## ScGa<sub>2</sub>AlN<sub>4</sub> [P-42m], Sn<sub>Al</sub>, site fraction 1/4
PBEsol results
cell length a: 4.624 Å
unit cell dimension c: 4.568 Å
⟨d<sub>NN</sub>⟩ (dopant site, 4-fold coordination): 2.106 Å
ΔV<sub>atom</sub>/V<sub>atom</sub>: 3.160 %

## NaSn2As2 [R-3m]
PBE results
cell length a: 4.068 Å
unit cell dimension c: 28.05 Å
ρ: 5.084 g/cm^3
average nearest-neighbor distance ⟨d<sub>NN</sub>⟩: 2.801 Å
min. internuclear distance: 2.721 Å
experiment: a = 4.006, c = 27.581 Å (diffraction)

## Nb<sub>2</sub>C [Pnma], N<sub>C</sub>, site fraction 1/8
r²SCAN results
cell length a: 10.95 Å
unit cell dimension b: 3.087 Å
unit cell dimension c: 4.964 Å
⟨d<sub>NN</sub>⟩ (dopant site, 6-fold coordination): 2.186 Å
ΔV<sub>atom</sub>/V<sub>atom</sub>: -0.555 %

## Co3NiSi8 [Cmmm]
PBEsol results
cell length a: 7.528 Å
unit cell dimension b: 10.65 Å
unit cell dimension c: 3.762 Å

## PdCoO<sub>2</sub> delafossite, Al<sub>Co</sub>, site fraction 1/7
PBE results
cell length a: 2.861 Å
unit cell dimension c: 17.87 Å
⟨d<sub>NN</sub>⟩ (dopant site, 6-fold coordination): 1.903 Å
ΔV<sub>atom</sub>/V<sub>atom</sub>: 0.114 %

## beta-InSe [P63/mmc], Cl substituting for Se, 1 in 16
PBE+D3(BJ) results
cell length a: 4.041 Å
unit cell dimension c: 16.82 Å
⟨d<sub>NN</sub>⟩ (dopant site, 3-fold coordination): 2.754 Å
ΔV<sub>atom</sub>/V<sub>atom</sub>: 0.196 %

## B2 AuZn [Pm-3m], Ag<sub>Zn</sub>, site fraction 1/16
PBE results
cell length a: 3.195 Å
⟨d<sub>NN</sub>⟩ (dopant site, 8-fold coordination): 2.859 Å
ΔV<sub>atom</sub>/V<sub>atom</sub>: 0.846 %

## WMoS<sub>2</sub>Te<sub>2</sub> [P-6m2]
PBE+D3(BJ) results
cell length a: 3.312 Å
unit cell dimension c: 12.83 Å

## SnSi<sub>3</sub>Ge<sub>4</sub> [P3m1], Bi<sub>Sn</sub>, site fraction 1/4
PBE results
cell length a: 4.068 Å
unit cell dimension c: 13.45 Å
⟨d<sub>NN</sub>⟩ (dopant site, 4-fold coordination): 2.721 Å
ΔV<sub>atom</sub>/V<sub>atom</sub>: 0.942 %

## Ba3Sr3P4O16 [C2/m], N substituting for O (site 1 of 6), 1 in 16
PBEsol results
cell length a: 14.02 Å
unit cell dimension b: 5.504 Å
unit cell dimension c: 9.571 Å
mean distance between the dopant and the closest atom: 1.626 Å
ΔV<sub>atom</sub>/V<sub>atom</sub>: 1.222 %

## TiSiC<sub>2</sub> [P3m1], N<sub>C</sub> (site 3 of 6), 4.17% N doping
PBEsol results
cell length a: 3.168 Å
unit cell dimension c: 15.91 Å
⟨d<sub>NN</sub>⟩ (dopant site, 4-fold coordination): 1.955 Å
ΔV<sub>atom</sub>/V<sub>atom</sub>: -0.449 %

## LiMoC<sub>2</sub> [R-3m], Bi<sub>Mo</sub>, site fraction 1/7
r²SCAN results
remark: doubtful: the cells may differ in a second way, such as a distortion that only some of them made, so their differences needn't come from the stated change
cell length a: 3.189 Å
unit cell dimension c: 15.53 Å
ΔV<sub>atom</sub>/V<sub>atom</sub>: 7.899 %

## HfSeS [P-3m1]
PBE+D3(BJ) results
cell length a: 3.654 Å
unit cell dimension c: 23.68 Å

## KYF<sub>4</sub> [R-3m]
PBE results
cell length a: 4.027 Å
unit cell dimension c: 21.13 Å

## Ga5PAs4 [I-4]
LDA results
cell length a: 8.801 Å
unit cell dimension c: 5.569 Å

## Ta<sub>3</sub>TiSi<sub>8</sub> [C222]
r²SCAN results
cell length a: 8.385 Å
unit cell dimension b: 8.618 Å
unit cell dimension c: 4.774 Å

## Nb<sub>3</sub>B<sub>2</sub> [P4/mbm]
PBE results
cell length a: 6.212 Å
unit cell dimension c: 3.298 Å
ρ: 7.839 g/cm^3
average nearest-neighbor distance ⟨d<sub>NN</sub>⟩: 2.230 Å
min. internuclear distance: 1.852 Å
experiment: a = 6.185, c = 3.28 Å (tetragonal), density 7.95 g/cm³ (tetragonal, theoretical density from lattice)

## Zn<sub>2</sub>SSe [P-4m2], Al<sub>Zn</sub> (next to 4 S), site fraction 1/16
r²SCAN results
cell length a: 3.937 Å
unit cell dimension c: 11.04 Å
⟨d<sub>NN</sub>⟩ (dopant site, 4-fold coordination): 2.297 Å
ΔV<sub>atom</sub>/V<sub>atom</sub>: 1.431 %

## covellite CuS [P6<sub>3</sub>/mmc]
PBE results
cell length a: 3.820 Å
unit cell dimension c: 16.54 Å
ρ: 4.556 g/cm^3
average nearest-neighbor distance ⟨d<sub>NN</sub>⟩: 2.215 Å
min. internuclear distance: 2.121 Å
experiment: a = 3.794, c = 16.341 Å (hexagonal covellite, powder, XRD), density 4.681 g/cm³ (covellite)

## NiCuAl [P3m1]
PBEsol results
cell length a: 2.664 Å
unit cell dimension c: 11.68 Å
ρ: 6.904 g/cm^3
average nearest-neighbor distance ⟨d<sub>NN</sub>⟩: 2.458 Å
min. internuclear distance: 2.422 Å

## TaRe [Cmmm], Hf<sub>Ta</sub>, site fraction 1/16
LDA results
cell length a: 3.148 Å
unit cell dimension b: 4.524 Å
unit cell dimension c: 4.401 Å
⟨d<sub>NN</sub>⟩ (dopant site, 8-fold coordination): 2.752 Å
ΔV<sub>atom</sub>/V<sub>atom</sub>: 0.354 %

## RbKTiCl<sub>6</sub> [F-43m]
PBEsol results
cell length a: 9.782 Å

## Ge<sub>5</sub>Si<sub>7</sub> [P3m1], P<sub>Si</sub> (site 4 of 7), site fraction 1/21
PBE results
cell length a: 3.956 Å
unit cell dimension c: 19.24 Å
⟨d<sub>NN</sub>⟩ (dopant site, 4-fold coordination): 2.405 Å
ΔV<sub>atom</sub>/V<sub>atom</sub>: -0.386 %

## ScGeSbTe<sub>4</sub> [F222]
PBEsol results
cell length a: 8.378 Å
unit cell dimension b: 8.392 Å
unit cell dimension c: 11.72 Å
ρ: 6.043 g/cm^3
average nearest-neighbor distance ⟨d<sub>NN</sub>⟩: 2.923 Å
average distance between Ge and its 6 nearest neighbours: 2.975 Å

## monoclinic ZrO<sub>2</sub>
PBE results
cell length a: 5.192 Å
unit cell dimension b: 5.245 Å
unit cell dimension c: 5.380 Å
ρ: 5.668 g/cm^3
average nearest-neighbor distance ⟨d<sub>NN</sub>⟩: 2.095 Å
conventional unit cell angle β: 99.66 °
experiment: a = 5.151, b = 5.212, c = 5.317 Å (high-resolution neutron powder diffraction, on the paper's own axes), density 5.83 g/cm³ (monoclinic)

## Mo3Si [Fm-3m], Al substituting for Si, 1 in 8
r²SCAN results
cell length a: 6.189 Å
⟨d<sub>NN</sub>⟩ (dopant site, 8-fold coordination): 2.703 Å
ΔV<sub>atom</sub>/V<sub>atom</sub>: 0.562 %

## NbMoCo<sub>4</sub> [F-43m], Sc<sub>Nb</sub>, site fraction 1/4
PBEsol results
cell length a: 6.594 Å
⟨d<sub>NN</sub>⟩ (dopant site, 16-fold coordination): 2.793 Å
ΔV<sub>atom</sub>/V<sub>atom</sub>: 0.579 %

## B2 TiZn, In<sub>Ti</sub>, site fraction 1/16
PBE results
cell length a: 3.158 Å
⟨d<sub>NN</sub>⟩ (dopant site, 8-fold coordination): 2.797 Å
ΔV<sub>atom</sub>/V<sub>atom</sub>: 1.214 %

## Fe<sub>2</sub>Si [I4/mmm], Ge<sub>Si</sub>, site fraction 1/9
PBEsol results
cell length a: 2.674 Å
unit cell dimension c: 8.795 Å
⟨d<sub>NN</sub>⟩ (dopant site, 8-fold coordination): 2.386 Å
ΔV<sub>atom</sub>/V<sub>atom</sub>: 0.960 %

## CuCrS<sub>2</sub> [R3m]
r²SCAN results
cell length a: 3.512 Å
unit cell dimension c: 18.35 Å
experiment: a = 3.48, c = 18.697 Å (synchrotron powder diffraction)

## Hf<sub>3</sub>Sb<sub>2</sub>S<sub>3</sub> [P-62m]
PBEsol results
cell length a: 7.211 Å
unit cell dimension c: 3.937 Å
ρ: 8.198 g/cm^3
average nearest-neighbor distance ⟨d<sub>NN</sub>⟩: 2.594 Å
min. internuclear distance: 2.467 Å

## PtNiCu<sub>2</sub> [Cm]
PBEsol results
cell length a: 8.474 Å
unit cell dimension b: 2.648 Å
unit cell dimension c: 4.422 Å
ρ: 13.00 g/cm^3
average nearest-neighbor distance ⟨d<sub>NN</sub>⟩: 2.535 Å
conventional unit cell angle β: 101.3 °